Simulation summary

PBE0 run on beta-MoMgO₄ (C2/m, #12) finished: formation energy from the elements = -2.3 eV per atom; vs measured: formation enthalpy = -1400.1 kJ/mol (298 K)
MS2 run on CdTmCsTe₃ (Cmcm, #63) finished: formation energy from the elements = -1.1 eV per atom
GGA-PBE run on stannite-type SnCoCu₂S₄ finished: formation energy from the elements = -0.3 eV per atom
r2SCAN+D3 run on h-MnLuO₃ (P6₃cm, #185) finished: formation energy from the elements = -3.1 eV per atom
HSE run on Ag2MoI4O14 (C2/c) finished: formation energy from the elements = -0.5 eV per atom
GGA-PBEsol run on galena (PbS) (Fm-3m) finished: formation energy from the elements = -0.5 eV per atom; vs measured: formation enthalpy = -100.4 kJ/mol (298 K)
r2SCAN+D4 run on Ba2YCu4O8 (Cmmm) finished: formation energy from the elements = -1.9 eV per atom
r2SCAN0 run on zircon-type LuPO₄ (I4₁/amd, #141) finished: formation energy from the elements = -3.3 eV per atom; vs measured: formation enthalpy = -1956 kJ/mol (powder, 298.15 K, oxide-melt solution calorimetry)
revTPSS run on spinel Cr₂ZnSe₄ finished: formation energy from the elements = -0.6 eV per atom
B3LYP run on TiCu₃LiS₄ (P4̄3m, #215) finished: formation energy from the elements = -1.0 eV per atom
MACE-MPA-0 (a learned potential that was trained on PBE), at its own relaxed structure and not DFT's run on D022 Pt₃V (I4/mmm, #139) finished: formation energy from the elements = -0.5 eV per atom; vs measured: formation enthalpy = -110 kJ/mol (direct synthesis calorimetry at 1473 K)
GGA-PBE run on ThOSe (P4/nmm, #129) finished: formation energy from the elements = -2.9 eV per atom